Computed values

Crystal, Symmetry, Case, Functional, Remark, Result, observed
Cd1 In8 Ni1, C222, -, PBEsol, -, enthalpy of formation 0.00 eV atom⁻¹, -
Hf1 Nb1 O8 Si2, P2, -, PET-OMAD-S (machine-learned potential), -, average volume per atom 10.7 Å³/atom, -
Ga1 Hf2 Rh1, Pmmm, -, LDA, -, electronic DOS in a window of about ±0.2 eV centered on the Fermi energy 0.843 states/eV per atom; average Fermi velocity 3.868 10⁵ m/s, -
Al1 As2 In3 Sb2, C2, ε_biax = +1.6% in the (100) plane, PBEsol, -, calculated energy gap 0.00 eV, -
ordered Ta0.5Nb0.5N, Imm2, -, PBE, -, enthalpy of formation -1.14 eV atom⁻¹, -
Ir3 V1, Pm-3m, -, PBEsol, -, electronic DOS in a window of about ±0.2 eV centered on the Fermi energy 0.563 states/eV per atom; average Fermi velocity 4.672 10⁵ m/s; Drude plasma energy ħω_p averaged over directions 5.529 eV; mean ρ0 × λ over crystal directions 10.39 10⁻¹⁶ Ω m², -
Ca3 Co8 Sb4, Fm-3m, -, PBE, -, net magnetic moment μ 0.52 Bohr magnetons per atom, -
ordered MoS0.5Se1.5, P3m1, "[1-100], [11-20] shear strain component = +4.5%", GFN1-xTB (tight binding), -, "calculated direct gap Eg,dir 0.917 eV", -
Nb1 O8 V3, Cm, FM, r2SCAN, -, average volume per atom 12.0 Å³/atom, -
Cd5ZnS6, P3m1, -1% biaxial strain in the (0001) plane, HSE06, -, "calculated direct gap Eg,dir 2.328 eV", -
Cu2 S2 Se2 W1, -, "two-dimensional crystal, isotropic in-plane strain of +1.6%", LDA, doubtful, valence band maximum below the vacuum level 5.82 eV, -
ordered Ge0.875Sn0.125, Amm2, -, PBE, -, enthalpy of formation 0.04 eV atom⁻¹, -
Ag1 Au1 In4 Sn4, C2, ε_biax = +0.8% in the (010) plane, PBEsol, -, longest Ag–X distance (X = first-shell neighbor) 2.882 Å; ε⊥ (normal to the (010) plane) -0.884 %, -
Si4 V1 W1, C2/m, ε_biax = +3% in the (001) plane, PBE, -, "electronic DOS in a window of about ±0.2 eV centered on the Fermi energy 0.343 states/eV per atom; strain energy 29.05 meV atom⁻¹; average in-plane normal stress (+ tensile, − compressive) 11.04 GPa", -
ordered Si2.5Ge0.5N4, Pm, ε_biax = -1.5% in the (001) plane, GFN1-xTB (tight binding), -, effective mass of electrons 0.83 m_e, -
As1 Cl1 O4 Y4, P2/m, uniaxially strained by +1% along [010], PBE, -, strain energy 0.680 meV atom⁻¹; uniaxial stress σ (positive in tension) 1.319 GPa, -
2H-SnS2, P-3m1, -3.6% biaxial strain in the (0001) plane, PBE+D3(BJ), -, frequency of the lowest Γ-point optical mode (negative values denote imaginary frequencies) 205.8 1/cm; mean electronic dielectric constant ε∞ 7.754, "unstrained SnS2 (P-3m1): electronic permittivity = 7.6 (in the basal plane, infrared reflectivity)"
Ge6 Si5 Sn1, Pm, uniaxially strained by -0.8% along [100], GLLB-SC, -, hole effective mass (harmonic mean over directions) 0.149 m_e, -
O3 Sn1 Zn1, C2/m, ε_biax = -0.8% in the (100) plane, PBE, -, average volume per atom 12.7 Å³/atom, -
In2GeSiO7, Cm, +1.5% shear strain between [100] and [010], PBEsol, -, strain energy 0.413 meV atom⁻¹; stress in shear 0.758 GPa, -
Al8 Cu3 Rh1, C2, -, SevenNet-0 (machine-learned potential), -, average volume per atom 15.0 Å³/atom, -
NaSrIn3P4, P-43m, -, HSEsol, -, calculated energy gap 0.81 eV, -
BiCoO2S, P4mm, -, MACE-MPA-0 (machine-learned potential), without LO-TO splitting, highest optical phonon frequency at Γ 353 1/cm, -
face-centered cubic Co, -, -, r2SCAN+rVV10, -, average volume per atom 10.7 Å³/atom, volume = 11.13 Å³/atom (diffraction)